Simulation summary

formula; space group; theory; result; experiment
orthorhombic SnRbIBr2; Pnma; DFT-HSE06; theoretical band gap 1.47 eV; -
tetragonal LiBO2; -; DFT-PBE; volume 7.3 Å³/atom; LiBO2 (P21/c): volume 9.26 Å³/atom (diffraction)